Calculated properties

When Al₄La₇CsGe₄As₂Te₂ [R-3m] is calculated with r²SCAN+rVV10, the average volume per atom is 27.9 Å3/atom. When RhAuZn2 [Fm-3m] is calculated with r²SCAN, the average volume per atom is 14.3 Å3/atom. We ran r²SCAN on Pt₂Ni₄W₃ [C2/m] and found that its average volume per atom is 13.2 Å3/atom. We ran HSEsol on Ni₂LiSb [Fm-3m] and found that its average volume per atom is 12.6 Å3/atom. When Fe2Ga5Al [C2/m] is calculated with r²SCAN+rVV10, the average volume per atom is 15.3 Å3/atom. When TiAl₂Li₂Si₃O₁₂ [P2₁] is calculated with r²SCAN, the average volume per atom is 13.7 Å3/atom. When LiSbSeS [Pnma] is calculated with r²SCAN+rVV10, the average volume per atom is 23.4 Å3/atom. We ran HSE06 on AlCu₂BS₄ [I-4] and found that its average volume per atom is 16.4 Å3/atom. When GaIn₁₅N₁₆ [P-42m] is calculated with r²SCAN+rVV10, the average volume per atom is 15.2 Å3/atom. When Co₆Gd₂Ba₂B₆Br [Amm2] is calculated with r²SCAN, the average volume per atom is 15.2 Å3/atom. We ran r²SCAN on Ti₂Be₄CaSr₈BaN₁₂ [P4/nmm] and found that its average volume per atom is 16.6 Å3/atom. We ran r²SCAN+rVV10 on Be₅Mg₂KP₅ [P6₃/mmc] and found that its average volume per atom is 15.9 Å3/atom. When Pt₃Ge₂ [Ibam] is calculated with r²SCAN, the average volume per atom is 16.7 Å3/atom. Measurements on Pt3Ge2 (Pnma) find a volume of 15.83 Å³/atom (diffraction). We ran r²SCAN on Ba4Hf2C2O7 [P4/mmm] and found that its average volume per atom is 17.4 Å3/atom. We ran r²SCAN on VSi2 [I4/mmm] and found that its average volume per atom is 12.6 Å3/atom. In experiments on VSi2 (P6422), the volume is 12.82 Å³/atom (diffraction). We ran r²SCAN on Co₃MnSi₆ [Immm] and found that its average volume per atom is 11.6 Å3/atom. When MnZrP [Pnma] is calculated with r²SCAN, the average volume per atom is 14.8 Å3/atom. When Na2Mg3Fe5O10 [P-1] is calculated with r²SCAN+U+rVV10, the average volume per atom is 10.0 Å3/atom. When WHgS₂ [P-6m2] is calculated with r²SCAN, the average volume per atom is 21.3 Å3/atom. When Ga₄Pt₆Y [P-6m2] is calculated with r²SCAN, the average volume per atom is 17.3 Å3/atom. We ran r²SCAN+rVV10 on CsRb5Mg5Br2Cl14 [I4mm] (no spin) and found that its average volume per atom is 26.4 Å3/atom. When FeNi₇O₈ [Fm-3m] is calculated with r²SCAN+U, the average volume per atom is 9.3 Å3/atom. When CrFe₃O₆ [I-4m2] is calculated with r²SCAN+U, the average volume per atom is 10.9 Å3/atom. We ran r²SCAN on Al₆Au₃CuPd₆Ni₂ [Amm2] and found that its average volume per atom is 14.2 Å3/atom. We ran r²SCAN on CoGe₄As₂ [P-3m1] and found that its average volume per atom is 21.8 Å3/atom. When Rh₃Mn₄Te₄ [R3m] is calculated with r²SCAN, the average volume per atom is 20.4 Å3/atom. We ran r²SCAN+rVV10 on Cd₃TeSe₂ [Fdd2] and found that its average volume per atom is 30.3 Å3/atom. When SnTi₃Mn₂O₁₂ [Cmmm] is calculated with r²SCAN+U, the average volume per atom is 10.3 Å3/atom. When Rb₁₄Si₄Te₃F₂₄ [R3] is calculated with r²SCAN, the average volume per atom is 23.6 Å3/atom. When V₄Ni₄Mg₇O₁₇ [P-1] is calculated with HSE06, the average volume per atom is 9.7 Å3/atom. When MgLi₂F₄ [Fd-3m] is calculated with r²SCAN+rVV10, the average volume per atom is 9.9 Å3/atom. We ran r²SCAN on Gd12V11O36 [P-1] and found that its average volume per atom is 11.6 Å3/atom.